DFT results

According to r²SCAN, tetragonal AuMg₅ (P4/mmm, No. 123) has a near-Fermi-level density of states (DOS, window half-width ≈ 0.2 eV) of 0.344 states/eV per atom, a ħω_p (directional average) of 7.368 eV, a bare in-plane plasma frequency ωp,ab of 7.360 eV, an intraband plasma energy for polarisation parallel to the c axis of 7.383 eV, an orientationally averaged ρλ figure of merit of 10.72 10⁻¹⁶ Ω m² and a ρ0λ within the basal plane of 10.57 10⁻¹⁶ Ω m². According to LDA (VWN), tetragonal CGa₂Ti₆ (P4/mmm, No. 123) has a near-Fermi-level density of states (DOS, window half-width ≈ 0.2 eV) of 1.058 states/eV per atom. At the r²SCAN level, rhombohedral Nb₄Ti (R-3m, No. 166) shows a near-Fermi-level density of states (DOS, window half-width ≈ 0.2 eV) of 1.429 states/eV per atom, a ħω_p (directional average) of 5.539 eV, a bare in-plane plasma frequency ωp,ab of 5.729 eV, an intraband plasma energy for polarisation parallel to the c axis of 5.136 eV, an orientationally averaged ρλ figure of merit of 7.005 10⁻¹⁶ Ω m² and a ρ0λ within the basal plane of 6.631 10⁻¹⁶ Ω m². According to r²SCAN, trigonal AlHfSi (P3₂12, No. 153) has a near-Fermi-level density of states (DOS, window half-width ≈ 0.2 eV) of 0.682 states/eV per atom. At the LAK level, tetragonal ScZnZr₂ (P4mm, No. 99) (with the lattice vectors of MgScZr₂) shows a near-Fermi-level density of states (DOS, window half-width ≈ 0.2 eV) of 1.042 states/eV per atom and an average electron speed at the Fermi level of 2.114 10⁵ m/s. At the r²SCAN level, gold (Au) (ε_[111] = -0.75%, uniaxial) shows a near-Fermi-level density of states (DOS, window half-width ≈ 0.2 eV) of 0.270 states/eV per atom, an average electron speed at the Fermi level of 14.28 10⁵ m/s, a ħω_p (directional average) of 9.174 eV, a bare in-plane plasma frequency ωp,ab of 9.167 eV, an intraband plasma energy for polarisation parallel to the c axis of 9.187 eV and an orientationally averaged ρλ figure of merit of 8.461 10⁻¹⁶ Ω m². Experiment gives unstrained Au (Fm-3m) a plasma energy of 8.7 eV, a plasma energy of 9.03 eV (Drude fit by eye to infrared optical constants) and a plasma energy of 9 eV (Drude, interband term separate). According to MS-B86bl, monoclinic NiV₄ (C2/m, No. 12) (biaxial ε∥ = -3%, (001) plane) has a near-Fermi-level density of states (DOS, window half-width ≈ 0.2 eV) of 1.268 states/eV per atom. According to MS-PBEl, tetragonal caesium superoxide has a near-Fermi-level density of states (DOS, window half-width ≈ 0.2 eV) of 2.583 states/eV per atom and an average electron speed at the Fermi level of 0.759 10⁵ m/s. According to r²SCAN+D3(BJ)-ATM+SOC, orthorhombic ordered Ta₁.₅Nb₂.₅Au (Amm2, No. 38) (external pressure of 2 GPa) has a near-Fermi-level density of states (DOS, window half-width ≈ 0.2 eV) of 0.883 states/eV per atom. According to AM05, cubic CoGaMn₂ (F-43m, No. 216) has a near-Fermi-level density of states (DOS, window half-width ≈ 0.2 eV) of 1.375 states/eV per atom, an average electron speed at the Fermi level of 1.730 10⁵ m/s, a spin polarization ratio near the Fermi energy of -38.65 % and a maximum site-projected spin moment of 2.850 Bohr magnetons. At the rSCAN level, tetragonal CaIrTa (P4/nmm, No. 129) (with the lattice vectors of CaHfIr) shows a near-Fermi-level density of states (DOS, window half-width ≈ 0.2 eV) of 0.617 states/eV per atom. According to MS1, tetragonal In₂Rh (P4/mmm, No. 123) has a near-Fermi-level density of states (DOS, window half-width ≈ 0.2 eV) of 0.456 states/eV per atom and an average electron speed at the Fermi level of 7.598 10⁵ m/s. According to HSE06, BaCoRhGe2 (I-4m2) has a near-Fermi-level density of states (DOS, window half-width ≈ 0.2 eV) of 0.206 states/eV per atom. At the LDA level, rhombohedral BY (R-3m, No. 166) shows a near-Fermi-level density of states (DOS, window half-width ≈ 0.2 eV) of 0.804 states/eV per atom and an average electron speed at the Fermi level of 3.213 10⁵ m/s. At the LDA level, CaZrP2 (R-3m) shows a near-Fermi-level density of states (DOS, window half-width ≈ 0.2 eV) of 0.164 states/eV per atom and an average electron speed at the Fermi level of 6.277 10⁵ m/s. According to PBEsol, PtCu3Al4 (P4/mmm) has a near-Fermi-level density of states (DOS, window half-width ≈ 0.2 eV) of 0.263 states/eV per atom.